Computed values

With LDA, we obtain for LuBaO₆Cl in P312 (remark: doubtful) a mean electronic relative permittivity of 4.000 and a long-wavelength refractive index (mean over directions) of 2.000.

Calculations on magnesium germanium nitride in P6₃/mmc with PBEsol (remark: doubtful: the cell is unstable against strain in DFT) yield an elastic constant C11 of 123.2 GPa, an elastic constant C12 of 43.66 GPa, an elastic constant C13 of 46.23 GPa, an elastic constant C33 of 321.3 GPa and an elastic constant C44 of -36.47 GPa.

With r2SCAN, we obtain for Pt2Ge in P63/mmc a density of 16.32 g/cm³, a mean distance to the nearest neighbour of 2.561 Å, a lattice constant a of 4.169 Å, a lattice constant c of 6.259 Å and a mean distance from the Pt site to its first shell of neighbours of 2.856 Å.

Calculations on Sn2GeSi9 in P3m1 with LDA yield a formation energy of 0.11 eV/atom.

With SevenNet-0+D3(BJ) (machine-learned potential), we obtain for Hf₂GeS₄Se₂ in Cm a lowest optical phonon at the zone centre (negative if imaginary) of 52.85 cm⁻¹.

Calculations on WC-type molybdenum mononitride in P6̄m2 (+1.5% [11̄00]/[112̄0] shear strain) with HSE06 yield a computed band gap of 0.00 eV. In the lab, unstrained MoN (P63mc) shows a band gap of 0 eV (a metal, no gap).

With DD-RSH-CAM, we obtain for InAl3As4 in I-42m a computed smallest direct gap of 2.099 eV.

With PBEsol, we obtain for Pt₃BaSi₂ in P6/mmm (in the unit cell of BaPt₃Ge₂) (remark: doubtful) a density of states within about 0.2 eV of the Fermi level of 0.630 states/eV per atom.